DFT-PBEsol gives HfSn3O8 in Cmmm (-2.25% biaxial strain in the (100) plane) an ε(0) of 14.1. PBEsol+D3(BJ) gives Sr2SI2 in R-3m, No. 166 an ε(0) of 7.6. DFT-PBEsol gives vacancy-ordered double perovskite Cs2PtCl6 in Fm-3m, No. 225 (uniaxial strain ∥ [110]: -0.8%) an ε(0) of 5.6. DFT-PBEsol predicts that CaCN2 in I-42d, No. 122 has an ε(0) of 6.2. DFT-PBEsol predicts that rutile GeO2 in P42/mnm (-0.5% uniaxial strain along [100]) has an ε(0) of 13.9. In the lab, unstrained GeO2 (P42/mnm) shows a static permittivity of 14.5 (single crystal, in the basal plane, infrared reflectance). DFT-r2SCAN gives Sr2TiPbO6 in R-3, No. 148 an ε(0) of 52.9. DFT-PBEsol predicts that Mg2SnSiN4 in I-42m, No. 121 has an ε(0) of 9.5. DFT-PBEsol gives LiTiIrSn in F-43m, No. 216 an ε(0) of 31.6. DFT-PBEsol predicts that CsSiN in P4/nmm has an ε(0) of 6.7. DFT-PBEsol gives ScYAl2O6 in P-3m1 an ε(0) of 17.1. DFT-PBEsol predicts that BaSrSbCl in R3m (remark: doubtful) has an ε(0) of 18.3. DFT-PBEsol gives Si2CO6 in C2, No. 5 (+1.5% (001) biaxial strain) an ε(0) of 5.6. r2SCAN+D3(BJ)-ATM predicts that SrZnC2O6 in R-3 has an ε(0) of 11.7. DFT-PBEsol predicts that LiBGeO4 in I-4, No. 82 (+0.5% (110) biaxial strain) has an ε(0) of 6.6. In experiments on unstrained LiBGeO4 (I-4), the static permittivity is 6.28 (polycrystal, 97% dense, Hakki-Coleman microwave resonator). DFT-PBEsol gives Sr2Zr3O8 in C2/m an ε(0) of 16.5. DFT-PBEsol gives LiGeBiTe3 in P3m1, No. 156 (remark: doubtful) an ε(0) of 100.6. DFT-PBEsol gives Ca2AsH in P4/nmm, No. 129 an ε(0) of 19.8. DFT-PBEsol predicts that hexagonal La2O3 (uniaxial strain ∥ [11-20]: -1%) has an ε(0) of 25.9. In experiments on unstrained La2O3 (P-3m1), the static permittivity is 30 (approximate). DFT-PBEsol gives Cu2InAlO4 in P2/m (remark: doubtful) an ε(0) of 9.5. N12 predicts that SrTiIrAl in F-43m, No. 216 (remark: doubtful) has an ε(0) of 59.9. r2SCAN+D4 predicts that C6H8F4Hg2N2 in P-1, No. 2 has an ε(0) of 6.3. DFT-PBEsol gives rutile HfO2 (remark: doubtful) an ε(0) of 26.1. When HfO2 (phase not stated) is measured, the static permittivity is 25 (gate dielectric). DFT-PBEsol gives Sc2In3YN6 in P3m1 an ε(0) of 43.3. DFT-PBEsol gives BaMgSbH in P4/nmm (remark: doubtful) an ε(0) of 17.0.